Computed values

In3AuSb2Te2 (P-4m2) by PBEsol => softest optical mode frequency at q = 0 (negative if unstable) 20.77 cm-1
CdY4La (P4/mmm) by HSE06 => volume 32.3 Å^3/atom
NiCo2Ga3 (P4/mmm) by AM05 (remark: doubtful: it includes the strain energy of another functional's geometry) => formation energy per atom -0.35 eV atom⁻¹
YTaN2O (Ima2) by optB86b-vdW => orientationally averaged effective hole mass (harmonic average) 1.615 m₀
In3Bi2 (P-3m1) by r2SCAN => calculated electronic band gap 0.00 eV
barium sulfate (Cmcm) by HSE06 => calculated electronic band gap 7.47 eV
BAl2P2As (P3m1) by r2SCAN => electron band mass 0.20 m₀
CrB-type yttrium monosilicide, -4.5% [010] uniaxial strain, lateral dimensions fixed by WC => DOS near EF (about ±0.2 eV) 0.516 states/eV per atom, average Fermi velocity 4.413 10⁵ m/s, ΔE vs. the undeformed cell 32.89 meV/atom, longitudinal stress in uniaxial tension (+) or compression (−) -11.48 GPa
silicon phosphide (R3m) by rVV10 => calculated min. direct gap 1.980 eV [experiment: SiP (Cmc21): band gap 1.71 eV]
ZnRa2TeO6 (Fm-3m) by revTPSS (remark: doubtful: it includes the strain energy of another functional's geometry) => formation energy per atom -1.97 eV atom⁻¹
platinum monogermanide (Imm2) by HSE06 => DOS near EF (about ±0.4 eV) 0.334 states/eV per atom
strontium disulfide (I4/mcm) by HSE12 => calculated min. direct gap 3.338 eV